Task: estimate the GGA-PBEsol result for NaCl-type barium monoselenide (+1.5% biaxial strain parallel to (001)).
Answer: average volume per atom 36 Å³ per atom
When unstrained BaSe (Fm-3m) is measured, the volume is 35.94 Å³/atom (diffraction).

Task: estimate the r²SCAN result for HfTaNb2C4 in P4/mmm.
Answer: electronic density of states near the Fermi level (within about 0.2 eV) 0.298 states/eV per atom, Voigt–Reuss–Hill shear modulus 215.2 GPa, Young's modulus (Voigt–Reuss–Hill average) 521.8 GPa, elastic constant C11 652.4 GPa, elastic constant C12 128.5 GPa and elastic constant C13 128.1 GPa

Task: estimate the GGA-PBE result for MgO (magnesia) in Fm-3m (+1.6% strain applied along the [001] axis).
Answer: harmonic mean of the directional hole effective masses 0.857 m_e

Q: What does GGA-PBEsol give for layered LiRhO2 in R-3m?
A: The bulk modulus B0 is 131 GPa.

Q: What does r²SCAN give for hexagonal tungsten monocarbide?
A: The out-of-plane (c-axis) ρλ product is 32.00 10⁻¹⁶ Ω m².

Q: What does PBE+D3 give for antifluorite dirubidium selenide (at 2 GPa) (remark: doubtful)?
A: The harmonic mean of the directional hole effective masses is 2.077 m_e.

Task: estimate the GGA-PBEsol result for NbAl3 (niobium trialuminide) in I4/mmm (lattice fixed to that of CuAl3).
Answer: average nearest-neighbor distance 2.754 angstrom and average distance from the Nb site to its 12 nearest neighbors 2.754 angstrom

Q: What does GGA-PBEsol give for Ta3Ru2W in P4/mmm?
A: The elastic constant C33 is 428.3 GPa, the elastic constant C44 is 97.30 GPa, the direction-averaged ωp is 3.942 eV, the intraband plasma frequency ωp (E ∥ ab) is 4.325 eV, the intraband plasma frequency ωp (E ∥ c) is 3.033 eV and the direction-averaged resistivity scaling figure of merit (ρ0λ) is 13.05 10⁻¹⁶ Ω m².

Task: estimate the GGA-PBEsol result for ZnHg3S4 in P-43m.
Answer: Voigt–Reuss–Hill shear modulus 18.85 GPa, Young's modulus (Voigt–Reuss–Hill average) 51.52 GPa, largest normal-mode wavenumber at the simulation cell's Brillouin-zone center 291.6 cm-1, excess enthalpy over a mechanical mixture of F-43m ZnS and F-43m HgS 11.91 meV/atom, Poisson's ratio from the Hill-averaged bulk and shear moduli 0.367 and polycrystalline longitudinal sound velocity 3.586 km/s

Task: estimate the GGA-PBEsol result for ZnCS3 in R-3c.
Answer: wavenumber of the lowest-lying optical phonon at the Brillouin zone centre (negative if imaginary) -56.17 cm-1

Task: estimate the PET-MAD-S 1.6+D3(BJ) (machine-learned potential) result for In2AlSb3 in I-4m2.
Answer: average volume per atom 33 Å³ per atom

Q: What does r²SCAN give for Ba7Sr in Fm-3m?
A: The enthalpy of formation is 0.0 eV per atom.